At the Stillinger-Weber (force field) level, ordered ZnSe$_{0.5}$Te$_{0.5}$ (R3m, No. 160) (under uniaxial strain of +1% in the [0001] direction) (remark: without LO-TO splitting) shows a highest phonon wavenumber at q = 0 (without LO–TO splitting) of 313 cm⁻¹.
According to PET-OMat-S (machine-learned potential), Rb$_2$SrPbBr$_6$ (P2$_1$/c, No. 14) (under uniaxial strain of -1.2% in the [100] direction) has an energy difference ΔE with respect to the unstrained lattice of 0.418 meV per atom and a longitudinal stress in uniaxial tension (+) or compression (−) of -0.279 GPa.
According to r²SCAN, V$_4$GaSe$_8$ (F$\bar{4}$3m, No. 216) (in the V$_4$GaS$_8$ lattice) has an average nearest-neighbor distance of 2.339 Å and a first-shell ⟨d⟩ at the Se site of 2.442 Å.
At the PW91 level, NbP (F-43m) shows a DOS near E$_F$ (about ±0.2 eV) of 1.012 states/eV per atom and a mean magnitude of the group velocity on the Fermi surface of 3.122 10⁵ m/s.
At the PBE level, Sn$_3$Si$_4$C$_5$Ge$_2$ (Cm, No. 8) shows a V/N of 15.6 Å^3/atom.
At the PBE level, ordered Sn$_{0.5}$Ge$_{0.5}$N (Ima2, No. 46) (biaxial ε$_∥$ = -1.5%, (010) plane) shows an electron effective mass m* of 0.28 mₑ.
According to SevenNet-0 (machine-learned potential), Zn3GaAlO6 (R3m) (-1.5% uniaxial strain along [0001]) has a V/N of 11.2 Å^3/atom.
According to MACE-MPA-0 (machine-learned potential), ErCuNiSi$_2$ (I$\bar{4}$m2, No. 119) has a K$_0$ of 124 GPa.
According to LAK, Ti$_2$CGe MAX phase (under uniaxial strain of +2% in the [0001] direction) has a calculated bandgap of 0.00 eV. In the lab, unstrained Ti2CGe (P63/mmc) shows a band gap of 0 eV (a metal, no gap).
According to revTPSS, BaAl$_2$HfO$_6$ (P4/mmm, No. 123) has a V/N of 10.4 Å^3/atom.
According to GFN1-xTB (tight binding), Ti$_4$CN$_3$ (C2/m, No. 12) (under uniaxial strain of -0.8% in the [100] direction) has a V/N of 9.3 Å^3/atom.
According to r²SCAN, cobalt pentlandite (Co$_9$S$_8$) (biaxial ε$_∥$ = +1%, (001) plane) has a DOS near E$_F$ (about ±0.4 eV) of 0.428 states/eV per atom, an energy difference ΔE with respect to the unstrained lattice of 2.080 meV per atom and an average in-plane stress (σ$_{xx}$ + σ$_{yy}$)/2 (tensile > 0) of 2.597 GPa.
According to PBE, zinc-blende GaSb (F-43m) has a calculated Vickers hardness (empirical relation) of 4.298 GPa, a longitudinal sound speed in the polycrystalline material of 3.974 km s⁻¹, a transverse sound velocity v$_t$ of the polycrystalline aggregate of 2.317 km s⁻¹ and a Debye temperature derived from elastic moduli of 246.3 K. Measurements on it find a Vickers hardness of 4.2 GPa (sphalerite), a longitudinal speed of sound of 4.26 km/s (298 K), a transverse speed of sound of 2.52 km/s and a Debye temperature of 265 K.
According to PBE0@PBE, 3R-InSe (under uniaxial strain of +2% in the [0001] direction) has a calculated bandgap of 1.34 eV. In experiments on unstrained InSe (rhombohedral, R3m), the band gap is 1.32 eV (indirect).
At the r²SCAN level, BaAuTeF (P4/nmm) shows a calculated bandgap of 0.85 eV.
According to r²SCAN+rVV10, ordered MgS$_{0.6}$Se$_{0.4}$ (R3m, No. 160) has a reciprocal of the direction-averaged inverse hole effective mass of 0.763 mₑ.
According to PBEsol+D3, ordered Cd$_{0.6}$Hg$_{0.4}$S$_{0.6}$Se$_{0.4}$ (R3m, No. 160) has a single-crystal elastic constant C44 of 11.76 GPa, a Poisson's ratio (Voigt–Reuss–Hill average) of 0.410, a longitudinal sound speed in the polycrystalline material of 3.730 km s⁻¹, a transverse sound velocity v$_t$ of the polycrystalline aggregate of 1.455 km s⁻¹ and a Debye temperature derived from elastic moduli of 167.4 K.
According to LDA, CaCdO$_2$ (P4/mmm, No. 123) (biaxial ε$_∥$ = +1.2%, (001) plane) (remark: without LO-TO splitting) has a highest phonon wavenumber at q = 0 (without LO–TO splitting) of 430 cm⁻¹.
At the PBE level, LiCo2Sn6 (P4/mbm) shows a lattice constant a of 6.444 Å and a c-axis lattice parameter of 8.566 Å.
According to PBEsol, AlRhCo$_2$ (Pmmm, No. 47) has a heat of formation of -0.20 eV atom⁻¹.
At the PBEsol level, MgCuO2 (magnesium copper oxide) (P21/m) shows a V/N of 9.9 Å^3/atom.
According to LDA, ordered W$_{0.75}$Mo$_{0.25}$ (P2/m, No. 10) (under uniaxial strain of -0.75% in the [100] direction) has a DOS near E$_F$ (about ±0.2 eV) of 0.498 states/eV per atom and a longitudinal stress in uniaxial tension (+) or compression (−) of -2.800 GPa.
At the PBEsol level, ZrV$_2$ (Fd$\bar{3}$m, No. 227) (in the ZrMn$_2$ lattice) shows an average nearest-neighbor distance of 2.590 Å and an average distance from the V site to its 6 nearest neighbors of 2.449 Å.
At the PBE level, Nb$_6$PtPd (P4/mmm, No. 123) shows a V/N of 17.3 Å^3/atom.